CdMnS2 (space group R-3m, No. 166) by PBE => mass density 5.040 g/cm³, average nearest-neighbor distance 2.639 Å, a 3.769 Å, c-axis lattice parameter 18.60 Å, average nearest-neighbor distance at the 6-coordinate S site 2.673 Å
CrZr2N3 (space group I4/mmm, No. 139) by PBE => mass density 6.722 g/cm³, average nearest-neighbor distance 2.135 Å, a 3.199 Å, c-axis lattice parameter 13.35 Å, average nearest-neighbor distance at the 6-coordinate Cr site 2.231 Å
Cu2CdSiO4 (space group P4mm, No. 99) by rVV10 => mass density 6.033 g/cm³, average nearest-neighbor distance 2.030 Å, a 3.719 Å, c-axis lattice parameter 6.597 Å, average nearest-neighbor distance at the 4-coordinate Si site 1.914 Å
ZnSnO2 (space group P4mm) by PBE+D3(BJ) => mass density 5.374 g/cm³, average nearest-neighbor distance 2.069 Å, a 3.872 Å, c-axis lattice parameter 4.452 Å, average nearest-neighbor distance at the 4-coordinate Zn site 2.017 Å
InP (space group P-6m2, No. 187) by PBE => mass density 5.483 g/cm³, average nearest-neighbor distance 2.811 Å, a 3.849 Å, c-axis lattice parameter 3.442 Å, minimum distance from In to any other atom 2.811 Å [lab value: InP (cubic -43m, F-43m): density = 4787 kg/m³]
Sc4BN5 (space group C2/m, No. 12) by PBE => mass density 4.081 g/cm³, average nearest-neighbor distance 2.082 Å, a 10.29 Å, b 3.013 Å, c-axis lattice parameter 7.581 Å, angle β between the conventional lattice vectors a and c 115.5 degrees
AuGaSeTe (space group P3m1, No. 156) by PBE+D3(BJ) => mass density 7.115 g/cm³, average nearest-neighbor distance 2.543 Å, a 4.097 Å, c-axis lattice parameter 15.20 Å, average nearest-neighbor distance at the 4-coordinate Au site 2.592 Å
Sn2ZrPbO6 (space group P4/mmm, No. 123) by PBE => mass density 7.048 g/cm³, average nearest-neighbor distance 2.258 Å, a 5.933 Å, c-axis lattice parameter 4.229 Å, average nearest-neighbor distance at the 12-coordinate Sn site 2.975 Å
Li3WCl6 (space group Fm-3m, No. 225) by PBEsol => mass density 3.159 g/cm³, average nearest-neighbor distance 2.577 Å, a 9.574 Å, average nearest-neighbor distance at the 2-coordinate Cl site 2.394 Å
KAuSeO6 (space group P312, No. 149), at 12 GPa by PBE => mass density 5.863 g/cm³, average nearest-neighbor distance 1.904 Å
InSb by PBEsol => mass density 5.665 g/cm³, average nearest-neighbor distance 2.824 Å, a 6.522 Å, average nearest-neighbor distance at the 4-coordinate In site 2.824 Å [lab value: density = 5774 kg/m³ (zincblende, 300 K), a = 6.479 Å (298 K)]
YInN2 (space group Pm, No. 6) by PBEsol => mass density 7.165 g/cm³, average nearest-neighbor distance 2.341 Å, a 5.845 Å, b 3.397 Å, c-axis lattice parameter 8.115 Å, angle β between the conventional lattice vectors a and c 90.15 degrees
ordered Sn0.25Si0.75O2 (space group P3m1, No. 156) by PBE => mass density 2.312 g/cm³, average nearest-neighbor distance 1.640 Å, a 5.464 Å, c-axis lattice parameter 9.196 Å, average nearest-neighbor distance at the 4-coordinate Sn site 1.894 Å
Sr3SnTiO7 (space group I4mm) by PBEsol => mass density 5.546 g/cm³, average nearest-neighbor distance 2.119 Å, a 3.987 Å, c-axis lattice parameter 20.40 Å, average nearest-neighbor distance at the 6-coordinate Sn site 2.020 Å
ordered CdS0.5Se0.5 (space group P-4m2, No. 115), P-4m2 order with 33% unlike pairs by r²SCAN => mass density 5.139 g/cm³, average nearest-neighbor distance 2.592 Å
β-Sn3N4 (space group P63/m, No. 176) by PBEsol => mass density 5.897 g/cm³, average nearest-neighbor distance 2.030 Å, a 8.832 Å, c-axis lattice parameter 3.436 Å, minimum distance from Sn to any other atom 2.025 Å [lab value: Sn3N4 (γ, spinel, Fd-3m): density = 7.42 g/cm³]
RuO2 (space group I41/amd) by PBEsol => mass density 6.221 g/cm³, average nearest-neighbor distance 1.961 Å, a 3.808 Å, c-axis lattice parameter 9.799 Å, minimum distance from Ru to any other atom 1.961 Å [lab value: RuO2 (tetragonal, P42/mnm): density = 7200 kg/m³]
ZrGeN2 (space group R-3m, No. 166) by PBE => mass density 6.087 g/cm³, average nearest-neighbor distance 2.300 Å, a 3.273 Å, c-axis lattice parameter 16.93 Å, average nearest-neighbor distance at the 6-coordinate Ge site 2.493 Å
InAlO3 (space group R3, No. 146) by PBE => mass density 5.627 g/cm³, average nearest-neighbor distance 1.974 Å, a 5.305 Å, c-axis lattice parameter 13.79 Å
rocksalt SnSe (space group Fm-3m, No. 225) by rev-vdW-DF2 => mass density 6.007 g/cm³, average nearest-neighbor distance 3.012 Å, a 6.024 Å, minimum distance from Sn to any other atom 3.012 Å [lab value: a = 5.99 Å (NaCl type, 298 K); SnSe (Pnma): density = 6.18 g/cm³ (theoretical (fully dense) density)]
LaRu4P12 (space group Im-3) by LDA => mass density 5.957 g/cm³, average nearest-neighbor distance 2.338 Å, a 7.990 Å, average nearest-neighbor distance at the 20-coordinate La site 3.233 Å [lab value: a = 8.061 Å (filled skutterudite, 300 K, synchrotron diffraction)]
GaAlP2 (space group P3m1) by PBE => mass density 3.157 g/cm³, average nearest-neighbor distance 2.381 Å, a 3.884 Å, c-axis lattice parameter 6.389 Å, average nearest-neighbor distance at the 4-coordinate P site 2.384 Å
RuCoSnAl (space group P4mm) by PBE => mass density 8.799 g/cm³, average nearest-neighbor distance 2.625 Å, a 3.100 Å, c-axis lattice parameter 6.004 Å, average nearest-neighbor distance at the 14-coordinate Sn site 2.858 Å
ordered CaS0.5Se0.5 (space group P-6m2, No. 187) by PBEsol => mass density 2.710 g/cm³, average nearest-neighbor distance 2.811 Å, a 4.870 Å, c-axis lattice parameter 5.705 Å, average nearest-neighbor distance at the 4-coordinate Ca site 2.822 Å
Ca2SeSO2 (space group R3m, No. 160) by PBEsol => mass density 3.327 g/cm³, average nearest-neighbor distance 1.976 Å, a 3.979 Å, c-axis lattice parameter 24.37 Å, average nearest-neighbor distance at the 3-coordinate Ca site 2.345 Å
Mg2SSe (space group P3m1) by PBEsol => mass density 2.730 g/cm³, average nearest-neighbor distance 2.487 Å, a 4.099 Å, c-axis lattice parameter 20.02 Å, average nearest-neighbor distance at the 4-coordinate Mg site 2.509 Å
AgAl5Te8 (space group F-43m, No. 216) by PBE => mass density 5.214 g/cm³, average nearest-neighbor distance 2.730 Å, a 11.72 Å, average nearest-neighbor distance at the 4-coordinate Te site 2.802 Å
GaAlNP (space group P3m1) by PBE => mass density 3.747 g/cm³, average nearest-neighbor distance 2.083 Å, a 3.527 Å, c-axis lattice parameter 11.66 Å, average nearest-neighbor distance at the 4-coordinate P site 2.292 Å
SiNiGe (space group P63/mmc, No. 194) by PBEsol => mass density 6.434 g/cm³, average nearest-neighbor distance 2.511 Å, a 4.311 Å, c-axis lattice parameter 5.112 Å, average nearest-neighbor distance at the 14-coordinate Si site 2.763 Å
SnSi2O6 (space group C222) by PBEsol => mass density 3.081 g/cm³, average nearest-neighbor distance 1.653 Å, a 5.217 Å, b 9.534 Å, c-axis lattice parameter 5.869 Å, average nearest-neighbor distance at the 4-coordinate Sn site 1.929 Å
LiPd (space group R-3m) by PBEsol => mass density 6.974 g/cm³, average nearest-neighbor distance 2.612 Å, a 2.737 Å, c-axis lattice parameter 12.48 Å, minimum distance from Pd to any other atom 2.612 Å
Ca2CrO2Cl2 (space group I4/mmm, No. 139) by PBEsol (remark: not the ground state) => mass density 3.466 g/cm³, average nearest-neighbor distance 2.335 Å, a 3.910 Å, c-axis lattice parameter 14.73 Å, average nearest-neighbor distance at the 4-coordinate Cr site 1.955 Å